Task: estimate the HSE06 result for the (11-20) surface of MgLa2HfO6 (space group R-3) (11.4 Å film).
Answer: electron affinity 1.5 eV

Q: What does LDA give for SrAuAg2 (space group #160)?
A: The elastic Debye temperature is 203.3 K.

Task: estimate the r2SCAN+SOC result for Ti3Ir2Zn3 (space group P-62m).
Answer: density of states within about 0.2 eV of the Fermi level 0.560 states/eV per atom

Task: estimate the PET-OMAD-S (machine-learned potential) result for K4Ag2SbBi (space group #38).
Answer: energy of formation -0.3 eV per atom

Q: What does GGA-PBEsol give for neutral Fe on the Pd site (FePd) (site 1 of 4) in Mg2FePd9 (space group #123) (48-atom cell, μ_i = μ_i(pure element))?
A: The defect formation energy is 0.0 eV.

Q: What does rMS-RPBEl give for a neutral B vacancy (VB) in LaZrNi8B2 (space group #191) (36-atom cell, μ_i = μ_i(pure element)) (remark: doubtful: it includes the strain energy of another functional's geometry)?
A: The defect formation energy is 1.1 eV.

Task: estimate the GGA-PBEsol result for neutral Sb on the Se site (SbSe) in CrSbSe (space group #198) (supercell of 24 atoms) (remark: doubtful: the moment doesn't fit the electron count, so bands are partly filled on this k-mesh).
Answer: net spin moment of the cell 24.04 μB and largest spin moment on one atom 2.922 μB

Q: What does r2SCAN+rVV10 give for Mn2HfWO8(0 1 0) surface (space group #65) (3.5-Å-thick slab) (remark: not the ground state)?
A: The largest spin moment on one atom is 3.426 μB.

Q: What does r2SCAN+rVV10 give for SnGe2ZnO4 (space group #6)?
A: The volume is 16 Å³ per atom.

Q: What does HSE06 give for V3WCr(1 1 0) surface (space group #12) (8.7-Å-thick slab)?
A: The density of states within about 0.2 eV of the Fermi level is 0.650 states/eV per atom.

Q: What does GGA-PBEsol give for Pb7Sn2 (space group #162)?
A: The volume is 29 Å³ per atom.

Q: What does HSE06 give for a substitutional Cu impurity at the vanadium site (Cu_V) in zircon-type scandium vanadate (space group #141) (1 in every 8 substituted)?
A: The calculated widest gap near the Fermi level is 2.599 eV and the calculated gap between filled and empty levels is 1.720 eV.
In experiments on undoped ScVO4 (I41/amd), the optical gap is 3.49 eV (77 K, lowest band of the luminescence excitation spectrum).

Task: estimate the SG4 result for a neutral Ti vacancy (VTi) (6-fold site) in Ti3GeN2 (space group #194) (supercell of 48 atoms).
Answer: density of states within about 0.4 eV of the Fermi level 0.474 states/eV per atom

Task: estimate the TM result for neutral interstitial O (O_i) in ordered CdS0.5Se0.5 (space group #160) (48-atom cell, μ_i = μ_i(pure element)) (remark: doubtful: it includes the strain energy of another functional's geometry).
Answer: defect formation energy -0.1 eV

Task: estimate the GGA-PBEsol result for PtNiAgAl3(11-20) surface (space group #156) (8.6-Å-thick slab).
Answer: work function 4.4 eV

Task: estimate the WC result for Sb substituting for Pb (site 2 of 4) in Pb4SnSe4Te (space group Cm) (1 in 12).
Answer: calculated widest gap near the Fermi level 0.243 eV and calculated gap between filled and empty levels 0.000 eV
When undoped Pb4SnSe4Te (alloy, Fm-3m) is measured, the band gap is 0.14 eV (300 K, handbook value).

Q: What does GGA-PBEsol give for MgLi2SiSeS3 (space group #8)?
A: The bulk modulus is 44 GPa.

Q: What does HSE06 give for ilmenite nickel titanate(11-20) surface (space group #148) (7.5-Å-thick slab) (remark: not the ground state)?
A: The electron affinity is 4.1 eV.

Task: estimate the LDA result for Y2SnC(11-20) surface (space group #166) (7.2-Å-thick slab) (remark: doubtful).
Answer: density of states within about 0.2 eV of the Fermi level 0.393 states/eV per atom

Q: What does HSE06 give for Sn substituting for Ga in Sr2CuGaO3S (space group P4/nmm) (12.5% Sn)?
A: The calculated widest gap near the Fermi level is 1.321 eV and the calculated gap between filled and empty levels is 0.000 eV.
Experimentally, undoped Sr2CuGaO3S (P4/nmm) has a band gap of 2.43 eV (powder, diffuse reflectance).

Q: What does BEEF-vdW give for Be2Zn2TeS3 (space group Cm) (remark: doubtful)?
A: The hole mass (harmonic mean over directions) is 0.394 m_e.

Q: What does r²SCAN give for a substitutional Bi impurity at the Sn site (BiSn) in YZnSn (space group #194) (1 in every 12 substituted)?
A: The substitution energy is 0.5 eV.

Task: estimate the r2SCAN+D3(BJ) result for Nb4C2SiGe(11-20) surface (space group #187) (4.8-Å-thick slab).
Answer: density of states within about 0.2 eV of the Fermi level 0.351 states/eV per atom

Task: estimate the GGA-PBEsol result for a neutral Ra vacancy in Ra2FeTaO6 (space group Fm-3m) (40-atom cell) (remark: not the ground state; doubtful: the cell isn't fully relaxed).
Answer: calculated gap between filled and empty levels 0.000 eV